Co (Fm-3m), (110) surface, 4.9 Å film by PBEsol -> net magnetic moment 1.72 μB per atom
monoclinic Ga$_{2}$Al$_{2}$As$_{3}$Bi (Pm), S incorporated on the As sublattice (S$_{\mathrm{As}}$) (site 2 of 3), substitution level 1/12 by PET-OMAD-S (machine-learned potential) -> substitution energy -0.36 eV
tetragonal Ba$_{2}$LaCu$_{3}$O$_{6}$ (P4/mmm), Rb incorporated on the Ba sublattice (Rb$_{\mathrm{Ba}}$), substitution level 1/4 by PBEsol -> lattice constant a 3.892 Å, lattice constant c 11.91 Å, mean distance from the doped site to its 8 nearest neighbours 2.882 Å, change in volume per atom -0.447 %
orthorhombic ordered Ta$_{0.5}$Nb$_{0.5}$N (Imm2), neutral missing Ta atom (v$_{\mathrm{Ta}}$), supercell size: 32 atoms by PBE -> density of states within about 0.4 eV of the Fermi level 0.228 states/eV per atom
orthorhombic ordered In$_{0.5}$Ga$_{0.5}$P(100) surface (Pmn2$_{1}$), 8.0 Å slab by PBEsol -> electron affinity 3.78 eV
1T-titanium diselenide, two-dimensional structure, 2-layer slab by LDA -> cleavage energy 0.31 J/m²
orthorhombic In$_{2}$AlSb$_{2}$As(100) surface (Imm2), 8.8 Å slab by r²SCAN+D3(BJ) (remark: doubtful: it includes the strain energy of another functional's geometry) -> surface energy 0.61 J/m²
trigonal TaVN$_{2}$ (P3), neutral missing vanadium atom (Va$_{\mathrm{V}}$) (site 2 of 3), supercell size: 36 atoms by TPSS -> density of states within about 0.4 eV of the Fermi level 0.286 states/eV per atom
hexagonal tantalum disilicide(0001) surface, 10.9 Å slab by PBEsol -> mean distance to the nearest neighbour 2.575 Å, distance between the film's outermost nuclei 8.923 Å, shortest distance between two atoms 2.525 Å
ferroelectric lithium niobate(11$\bar{2}$0) surface, 7.8 Å slab by PBE -> ionization potential 7.18 eV
monoclinic Pb$_{2}$SiGeO$_{8}$ (Pm) by LDA -> formation energy -1.72 eV per atom
chalcopyrite silver gallium selenide, Mn incorporated on the Ag sublattice (Mn$_{\mathrm{Ag}}$), substitution level 1/8 by PBE (remark: doubtful: the moment doesn't fit the electron count, so bands are partly filled on this k-mesh) -> net spin moment of the cell 4.718 μB, largest spin moment on one atom 4.040 μB
zinc-blende aluminum antimonide(110) surface, 8.8 Å slab by rVV10 -> surface energy 0.68 J/m²
cubic rubidium auride (Pm$\bar{3}$m), Cd incorporated on the Au sublattice (Cd$_{\mathrm{Au}}$), substitution level 1/16 by r²SCAN+D4 (remark: doubtful) -> net spin moment of the cell 0.249 μB, largest spin moment on one atom 0.031 μB
trigonal ordered Cd$_{0.5}$Zn$_{0.5}$S(11$\bar{2}$0) surface (P3m1), 3.9 Å slab by HSE03 -> calculated band gap 3.55 eV
CdIn2O4 (I41/amd) by PBE -> calculated widest gap near the Fermi level 1.052 eV, calculated gap between filled and empty levels 1.052 eV
triclinic Al$_{2}$In$_{4}$P$_{2}$As$_{3}$Sb (P1) by PBE -> formation energy -0.28 eV per atom
ZrNI (R-3m) by r²SCAN+rVV10 -> volume 21.1 Å³ per atom
Cd3Hg3Se2Te4 (P1) by HSE06 -> calculated widest gap near the Fermi level 0.458 eV, calculated gap between filled and empty levels 0.458 eV
orthorhombic ScZr$_{3}$Si$_{4}$ (Imm2) by r2SCAN -> calculated band gap 0.00 eV
In4GaAs5 (Cm), neutral In interstitial, 30-atom cell by PBE -> largest shift of a host atom 0.179 Å
zinc-blende cadmium selenide (F$\bar{4}$3m) by PBEsol -> lattice constant a 6.090 Å, density 5.629 g/cm³, mean distance to the nearest neighbour 2.637 Å, mean distance from Se to its 4 nearest neighbours 2.637 Å [observed: a = 6.04 Å (zincblende, 298 K), density = 5.7 g/cm³ (zincblende, 300 K)]
B20 NiSi (P213) by LDA -> formation energy -0.50 eV per atom [observed: NiSi (Pnma): formation enthalpy = -86.3 kJ/mol]
trigonal lanthanum yttrium oxide(11$\bar{2}$0) surface (P3m1), 7.6 Å slab by MACE-MPA-0+D3(BJ) (machine-learned potential) -> surface energy 1.40 J/m²